Compound & Space group & Case & Functional & Remark & Computed E$_g$ [eV] & experiment \\
\hline
Cs2HgSnTe4 & #121 & - & HSE06@PBE & - & 1.3 & - \\
CsPdO$_6$Br & P312 & - & evGW0@PBEsol & - & 3.4 & - \\
wurtzite GaN & - & under +6.75% shear between [11$\bar{2}$0] and [1$\bar{1}$00] & hybrid DFT (HSE06) & - & 3.0 & unstrained GaN (P63mc): band gap 3.39 eV (bulk) \\
BaS & P63/mmc & - & hybrid DFT (HSE06) & - & 2.9 & BaS (NaCl structure, Fm-3m): band gap 3.81 eV (2 K, indirect, X-Gamma) \\
KSnS3 & P-1 & -3% biaxial strain in the (001) plane & RS-DDH & - & 2.8 & - \\
ordered HfS$_{0.5}$Se$_{1.5}$ & P$\bar{1}$ & - & r2SCAN+SOC & - & 0.7 & HfS0.5Se1.5 (alloy, P-3m1): band gap 1.35 eV (300 K, optical absorption edge) \\
Zr$_4$ZnC$_2$Sb & P$\bar{6}$m2 & - & DFT (PBEsol) & - & 0.0 & - \\
MgB2SiO6 & R-3 & - & DFT (PBEsol) & - & 5.7 & - \\
Zn3Ga3Sb2AsS3 & Cm & - & DFT (r2SCAN) & - & 0.6 & - \\
Li$_4$CuNBrCl & Imm2 & +1% equibiaxial strain in (010), other strain components zero & DFT (r2SCAN) & - & 1.4 & - \\
ordered In$_{0.5}$Ga$_{0.5}$N & P3m1 & 6 GPa & WC & - & 0.4 & In0.5Ga0.5N (alloy, wurtzite, P63mc): band gap 1.75 eV (film, 295 K, optical absorption) \\
CsAuSe$_3$ & C2/c & - & DD-RSH-CAM+SOC & - & 2.3 & - \\
SiSSe & Ima2 & 6 GPa & evGW@r2SCAN & - & 3.4 & - \\
SbNSe & P2$_1$/c & - & HSE06+D3(BJ) & doubtful: the cell isn't fully relaxed & 1.6 & - \\
In$_2$B$_3$P$_4$As & R3m & - & WC & - & 0.0 & - \\
Y2GeBr2 & R-3m & - & rVV10 & - & 0.2 & - \\
4H-ZnS & P63mc & - & HSE12s & - & 3.6 & band gap 3.85 eV (4H) \\
TeSe2 & C2/m & -4.5% biaxial strain in the (100) plane, other dimensions held & HSE06+D3(BJ) & - & 1.1 & - \\
TiPtGa & P63/mmc & - & optB86b-vdW & - & 0.0 & - \\
CdZn2In2O6 & R3m & +3% biaxial strain in the (11-20) plane & DSH & - & 2.7 & - \\
Ca$_4$N$_2$HI & R$\bar{3}$m & - & hybrid DFT (HSE06) & - & 3.0 & - \\
Lu$_2$Al$_2$GaN$_5$ & R$\bar{3}$m & - & PBE0 & - & 2.9 & - \\
ordered HgBe$_2$S$_{1.5}$Se$_{1.5}$ & P3m1 & - & GW (G0W0 from r2SCAN) & - & 2.1 & - \\
HgAsP & Cm & - & rVV10 & - & 0.3 & - \\
KIrTe$_2$ & P$\bar{3}$m1 & - & hybrid DFT (HSE06) & - & 1.6 & - \\
RuLiO3 & Pmmm & - & r2SCAN+rVV10 & - & 0.0 & - \\
CsPbBr$_3$ & I4/mcm & - & DFT (PBEsol) & - & 1.6 & - \\
RuCoNiAl$_3$ & P4mm & +1% (110) biaxial strain & hybrid DFT (HSE06) & - & 0.0 & - \\
Li$_5$Pd & P$\bar{6}$2m & - & hybrid DFT (HSE06) & - & 0.0 & - \\
AgScGeO4 & I-4 & - & DFT (r2SCAN) & - & 2.3 & - \\
ordered Cd$_{0.2}$Zn$_{0.8}$S$_{0.6}$Te$_{0.4}$ & R3m & +1.5% equibiaxial strain in (11$\bar{2}$0), other strain components zero & hybrid DFT (HSE06) & - & 1.1 & - \\
B$_2$NP & I$\bar{4}$2d & uniaxial [100] strain of -1% & hybrid DFT (HSE06) & - & 3.2 & - \\